First-principles data

Task: estimate the HSE06 result for monoclinic Zn₄HgSeTe₄ (space group Cm, No. 8) (at 4.5 GPa).
Answer: cell volume per atom 26.7 Å^3/atom

In the lab, InSe (P-6m2) shows a band gap of 1.31 eV (4 K, near-band-edge photoluminescence peak).
Task: estimate the DD-r2SCANH result for epsilon-InSe.
Answer: calculated E_gap 1.49 eV

Task: estimate the PBEsol result for tetragonal FeTiN (space group P4/nmm, No. 129) (spins up-up-down-down).
Answer: calculated E_gap 0.00 eV

Q: What does SevenNet-0 (machine-learned potential) give for monoclinic Zn₂CdMgTeSe₃ (space group Pm, No. 6)?
A: The cell volume per atom is 27.5 Å^3/atom.

Task: estimate the PBEsol+SOC result for NiGeS3 (space group P-31m) (remark: doubtful).
Answer: N(E) within ~0.2 eV of E_F 0.655 states/eV per atom

Task: estimate the HSE06 result for monoclinic Sn₂Ni₃Co₃ (space group Pm, No. 6) (remark: doubtful: it includes the strain energy of another functional's geometry).
Answer: ΔE_f -0.08 eV per atom

Q: What does BEEF-vdW give for monoclinic In₄AuCo₂Ti₄ (space group P2/m, No. 10)?
A: The N(E) within ~0.4 eV of E_F is 0.776 states/eV per atom.

Q: What does AM05 give for tetragonal Sc₂Ca₃O₇ (space group I4/mmm, No. 139)?
A: The calculated E_gap is 0.00 eV.

When unstrained HgO (Pnma) is measured, the band gap is 2.15 eV (300 K).
Task: estimate the HSE06+D3(BJ) result for montroydite (HgO) (space group Pnma, No. 62) (-1.6% uniaxial strain along [010]).
Answer: calculated E_gap 2.14 eV

Task: estimate the LDA result for monoclinic CBr₃F₃Ge (space group C2/m, No. 12) (on the lattice of CCl3F3Ge).
Answer: conduction-band effective mass 1.24 m0

Task: estimate the r2SCAN result for hexagonal AlNiPdTi (space group P6̄m2, No. 187).
Answer: calculated E_gap 0.00 eV

Task: estimate the rVV10 result for rhombohedral C₄Cl₃CoO₄Pb (space group R3, No. 146) (on the lattice of C4Cl3CoO4Sn).
Answer: wavenumber of the lowest-lying optical phonon at the Brillouin zone centre (negative if imaginary) 48.35 cm-1

Task: estimate the PBEsol result for orthorhombic LaGaAsBi (space group C222₁, No. 20) (remark: doubtful).
Answer: N(E) within ~0.2 eV of E_F 0.050 states/eV per atom

Q: What does PBEsol give for cubic CdAuLaCa (space group F4̄3m, No. 216) (on the lattice of CaLaAuZn)?
A: The ⟨d_NN⟩ is 3.164 Å and the ⟨d_NN⟩ (Cd site, 8-fold coordination) is 3.164 Å.

In experiments on TaLaO4 (Pbca), the volume is 13.66 Å³/atom (diffraction).
Task: estimate the HSE06 result for orthorhombic TaLaO₄ (space group Pbca, No. 61).
Answer: cell volume per atom 13.8 Å^3/atom

Task: estimate the LDA result for CdAlAsTe (space group R3m).
Answer: directional harmonic mean hole mass ⟨1/m_h*⟩⁻¹ 0.137 m0, G_VRH 24.91 GPa, Young's modulus E in the Hill approximation 65.70 GPa, elastic stiffness c11 95.43 GPa and elastic stiffness c12 40.34 GPa

Q: What does HSE06 give for trigonal GaCrF₆ (space group P3, No. 143)?
A: The net magnetization is 0.38 μB/atom.

Task: estimate the sX-LDA result for In7GaAs4P4 (space group Pm).
Answer: calculated E_gap 0.42 eV

Task: estimate the optB88-vdW result for W2N3 (space group P63/mmc) (at 4.5 GPa).
Answer: N(E) within ~0.2 eV of E_F 0.391 states/eV per atom

Q: What does PBEsol give for trigonal VCrRbCl₆ (space group P312, No. 149)?
A: The cell volume per atom is 27.1 Å^3/atom.

Task: estimate the SevenNet-l3i5 (machine-learned potential) result for tetragonal Pt₄Rh₅ (space group I4/mmm, No. 139) (+1.5% uniaxial strain along [110], other dimensions held).
Answer: E_strained − E_unstrained 3.125 meV atom⁻¹ and σ_uniaxial (tensile > 0) 4.394 GPa

Q: What does r2SCAN give for tetragonal InAu₃ (space group I4/mmm, No. 139)?
A: The reflectance R at λ = 589 nm is 74.18 %, the index of refraction at 589 nm is 1.478, the imaginary part of the refractive index at 589 nm is 4.094, the index of refraction at 193 nm is 1.514 and the imaginary part of the refractive index at 193 nm is 1.671.

Task: estimate the revTPSS result for tetragonal Pd₃CuSr₂P₄ (space group P4̄m2, No. 115) (+3% biaxial strain in the (001) plane, other dimensions held) (remark: doubtful).
Answer: N(E) within ~0.2 eV of E_F 0.404 states/eV per atom

Task: estimate the LDA result for monoclinic Hf₃IrCoSi₄ (space group Cm, No. 8).
Answer: N(E) within ~0.2 eV of E_F 0.535 states/eV per atom